Simulation summary

brownmillerite Fe₂Sr₂O₅ [Pbcm, no. 57], +1.6% strain applied along the [010] axis
functional: rigid-ion Morse (force field)
remark: doubtful: it relaxed to a cell whose proportions differ from the given one's by over 8%
cell volume per atom: 13.6 A^3/atom
experiment: unstrained Fe2Sr2O5 (Ima2): volume = 13.57 Å³/atom (diffraction)

B2 iron monosilicide
functional: LDA
cell volume per atom: 10.0 A^3/atom

Pt₄Ti₂HfSb₄ [Ama2, no. 40]
functional: PET-OMat-S (machine-learned potential)
cell volume per atom: 22.3 A^3/atom

barium iron niobate (Ba₂FeNbO₆) [P4/mmm, no. 123], initially P4/mmm
functional: r2SCAN
cell volume per atom: 13.4 A^3/atom

Zn₂Hg₂S₃Se [R3m, no. 160]
functional: PET-MAD-S 1.6+D3(BJ) (machine-learned potential)
cell volume per atom: 23.1 A^3/atom

Al₃AgIn₄ [P4/mmm, no. 123]
functional: PET-MAD-S 1.6 (machine-learned potential)
cell volume per atom: 20.6 A^3/atom

Fe₃LaSr₂O₉ [P3̄m1, no. 164]
functional: SevenNet-l3i5 (machine-learned potential)
cell volume per atom: 12.0 A^3/atom

CuNiZrSi₂ [I4̄m2, no. 119]
functional: LDA
cell volume per atom: 13.4 A^3/atom

Mo₆TaNb₂ [C2/m, no. 12]
functional: PBEsol
cell volume per atom: 16.0 A^3/atom

AlZn₂LiSe₄ [I4̄, no. 82]
functional: PBEsol
cell volume per atom: 22.4 A^3/atom

CsSnH [P21/m]
functional: BEEF-vdW
cell volume per atom: 36.8 A^3/atom

SnDyO [P4/nmm, no. 129]
functional: HSE12s
remark: not the ground state
cell volume per atom: 20.4 A^3/atom

TaMo₃Se₄Te₄ [Pm, no. 6]
functional: rev-vdW-DF2
cell volume per atom: 23.4 A^3/atom

CdAl2SiO6 [R3]
functional: r2SCAN
cell volume per atom: 9.4 A^3/atom

BaSr4O5 [C2/m]
functional: r2SCAN
cell volume per atom: 18.1 A^3/atom

AsSeF [P2₁, no. 4]
functional: rVV10
cell volume per atom: 21.0 A^3/atom

Be₂CsI₅ [C2, no. 5]
functional: HSE06
cell volume per atom: 40.1 A^3/atom

TiSi2-type Al₂Ru, +3.6% strain applied along the [010] axis
functional: r2SCAN
cell volume per atom: 14.1 A^3/atom

Hf₂LaNaO₆ [P4/mmm, no. 123]
functional: r2SCAN
cell volume per atom: 13.5 A^3/atom

Pb3CdSSe3 [P4mm], -0.5% biaxial strain in the (001) plane
functional: PET-OMat-S (machine-learned potential)
cell volume per atom: 27.7 A^3/atom

ZnAu5P [P4/mmm]
functional: PBEsol
cell volume per atom: 17.0 A^3/atom

Y2GaAl4Si [Amm2]
functional: SevenNet-l3i5 (machine-learned potential)
remark: doubtful: it relaxed to a cell whose proportions differ from the given one's by over 8%
cell volume per atom: 19.1 A^3/atom

ScNaTe₂ [R3̄m, no. 166]
functional: LDA
cell volume per atom: 26.9 A^3/atom

Ti3W2 [R-3m]
functional: EAM (force field)
cell volume per atom: 17.0 A^3/atom